DFT results

We ran PBEsol on the As_S defect in dicopper sulfide in I41/amd (substitution level 1/8) (remark: doubtful) and found that its density of states within about 0.4 eV of the Fermi energy is 0.185 states/eV per atom. When cubic BaPtAs is calculated with BLYP, the density of states within about 0.4 eV of the Fermi energy is 0.411 states/eV per atom. We ran PBE on the Nb_Ta defect in tantalum(III) nitride in P-6m2 (-2.4% biaxial strain in the (0001) plane, 1/18 doping) and found that its density of states within about 0.4 eV of the Fermi energy is 0.050 states/eV per atom. We ran AM05 on the neutral V_C defect (next to 3 Nb and 3 W) in TaNbW2C4 in P3m1 (32-atom supercell) and found that its density of states within about 0.4 eV of the Fermi energy is 0.347 states/eV per atom. We ran PBE on a neutral Si vacancy (site 6 of 7) in SnSi7 in P3m1 (32-atom cell) and found that its density of states within about 0.4 eV of the Fermi energy is 0.165 states/eV per atom. We ran r²SCAN+rVV10 on AuCu3Sn4 in P-3m1 and found that its density of states within about 0.4 eV of the Fermi energy is 0.293 states/eV per atom. When rock-salt LaS in Fm-3m is calculated with LDA (VWN), the density of states within about 0.4 eV of the Fermi energy is 0.564 states/eV per atom. We ran PBEsol on the neutral V_Al defect (site 3 of 3) in TiAl3O6 in R3 (40-atom supercell) (remark: doubtful) and found that its density of states within about 0.4 eV of the Fermi energy is 0.148 states/eV per atom and its electron spin polarization in an energy window around E_F is 68.58 %. We ran PBE on the neutral V_Ga defect (3-fold site) in AuGa8Sb in C2 (30-atom supercell) and found that its density of states within about 0.4 eV of the Fermi energy is 0.406 states/eV per atom. When hexagonal magnesium diboride is calculated with r²SCAN+rVV10, the density of states within about 0.4 eV of the Fermi energy is 0.211 states/eV per atom. When the B_C defect in Si5C in P3m1 (substitution level 1/4) is calculated with PBE, the density of states within about 0.4 eV of the Fermi energy is 0.115 states/eV per atom. When TaMoS4 in P-6m2 is calculated with LDA (remark: doubtful), the density of states within about 0.4 eV of the Fermi energy is 0.331 states/eV per atom. We ran rSCAN on the neutral V_Hf defect (site 1 of 2) in Hf3Zr2N5 in Immm (30-atom supercell) and found that its density of states within about 0.4 eV of the Fermi energy is 0.254 states/eV per atom. When the Ta_V defect in cubic vanadium(IV) carbide (substitution level 1/16) is calculated with r²SCAN, the density of states within about 0.4 eV of the Fermi energy is 0.522 states/eV per atom. We ran r²SCAN on the neutral V_Li defect in Li2CdPd in Fm-3m (32-atom supercell) and found that its density of states within about 0.4 eV of the Fermi energy is 0.303 states/eV per atom. When the neutral Zr_Ta defect (site 3 of 3) in Zr2Ta5C7 in C2/m (28-atom supercell) is calculated with PBEsol, the density of states within about 0.4 eV of the Fermi energy is 0.287 states/eV per atom. When the Ga_Al defect (next to 6 Al and 6 V) in TiV3Al2C2 in P3m1 (substitution level 1/8) is calculated with AM05, the density of states within about 0.4 eV of the Fermi energy is 0.510 states/eV per atom. When platinum ditelluride in C2/m is calculated with PBE+D3(BJ), the density of states within about 0.4 eV of the Fermi energy is 0.385 states/eV per atom, the ħω_p (directional average) is 4.957 eV and the product of resistivity and electron mean free path, averaged over directions is 15.35 10⁻¹⁶ Ω m². Measurements on PtTe2 (P-3m1) find a plasma energy of 3.43 eV (in the basal plane, 10 K, Drude-Lorentz fit to infrared conductivity). We ran r²SCAN on BaSrTiRuO6 in P4mm and found that its density of states within about 0.4 eV of the Fermi energy is 0.161 states/eV per atom, its electron spin polarization in an energy window around E_F is -61.66 % and its maximum spin magnetic moment on a single atom is 1.434 μ_B. When the Hg_Ga defect in Cu6GaSn in P-6m2 (substitution level 1/6) is calculated with PBEsol, the density of states within about 0.4 eV of the Fermi energy is 0.283 states/eV per atom. When the Al_Si defect (4-fold site) in Si2CGe in P3m1 (substitution level 1/18) is calculated with PBEsol (remark: doubtful), the density of states within about 0.4 eV of the Fermi energy is 0.252 states/eV per atom. We ran PBEsol on the Al_Ni defect (next to 4 Ni and 8 Zn) in Ni5AuZn6 in Pmmm (substitution level 1/10) and found that its density of states within about 0.4 eV of the Fermi energy is 0.382 states/eV per atom. We ran PBE on Co substituting for Ru in Ru2FeSi in Fm-3m (1 in 16) and found that its density of states within about 0.4 eV of the Fermi energy is 0.655 states/eV per atom, its electron spin polarization in an energy window around E_F is 24.26 %, its total spin moment m_s of the cell is 32.05 μ_B and its maximum spin magnetic moment on a single atom is 3.002 μ_B. We ran PBE on antiperovskite Ti3InC in Pm-3m and found that its density of states within about 0.4 eV of the Fermi energy is 0.713 states/eV per atom.